| formula | symmetry | functional | bulk modulus B_0 [GPa] | expt. |
|---|---|---|---|---|
| YHBr2 | P6_3/mmc | HSE06+D3(BJ) | 34 | - |
| ordered MgSe0.75Te0.25 | R3m | PET-OMat-S (machine-learned potential) | 41 | - |
| Zr2MgAl | Cmmm | PET-OMAD-S (machine-learned potential) | 80 | - |
| zinc-blende MgS | - | GGA-PBEsol | 58 | MgS (Fm-3m): bulk modulus = 78.9 GPa (powder, high-pressure equation of state) |
| ordered GaTe0.5Se0.5 | P-6m2 | rVV10 | 29 | - |
| CdSb2 | Pna2_1 | PET-OMAD-S (machine-learned potential) | 36 | - |
| Cs2PtS2 | Immm | MACE-MPA-0+D3(BJ) (machine-learned potential) | 35 | - |
| Y2Hf2O7 | C2/m | GGA-PBEsol | 112 | - |